formula, symmetry, functional, result, lab value
Ni3Fe, #139, GGA-PBEsol, calculated electronic band gap 0.00 eV, -
LaSbS, P4/nmm, GGA-PBEsol, volumetric mass density 6.357 g/cm3; mean distance to the closest neighbouring atom 2.895 angstrom; unit-cell edge length a 4.146 angstrom; lattice constant c 8.898 angstrom; average nearest-neighbor distance at the 2-coordinate Sb site 2.932 angstrom, -
SnPdAg, #216, rSCAN, density of electronic states g(E) within roughly 0.2 eV on either side of the Fermi level 0.416 states/eV per atom; Fermi-surface average of v_F 10.64 10⁵ m/s, -
Al2In2As3Sb, #42, GGA-PBEsol, calculated electronic band gap 0.43 eV, -
TaGaO4, #1, HSE, calculated electronic band gap 4.51 eV, "TaGaO4 (P2/c): band gap 4.61 eV (powder, diffuse reflectance)"
SnNbHfS6, #163, r2SCAN+D3(BJ), heat of formation -1.17 eV/atom, -
MgAl2SiO6, R-3, MACE-MPA-0 (machine-learned potential), heat of formation -2.93 eV/atom, -
Li2Ba2STeF2, #99, HSE, volumetric mass density 4.536 g/cm3; mean distance to the closest neighbouring atom 2.616 angstrom; unit-cell edge length a 4.324 angstrom; lattice constant c 9.521 angstrom; average nearest-neighbor distance at the 8-coordinate Li site 2.848 angstrom, -